At the rev-vdW-DF2 level, BN (space group P-6m2, hexagonal) (at 3 GPa) shows an average volume per atom of 8.3 Å^3/atom. When BN (F-43m) at ambient pressure is measured, the volume is 5.91 Å³/atom (diffraction).

At the HSE06 level, rock-salt LiCl (space group Fm-3m) (at 5 GPa) shows a calculated direct gap Eg,dir of 8.608 eV. In experiments on LiCl (NaCl structure, Fm-3m) at ambient pressure, the band gap is 9.4 eV.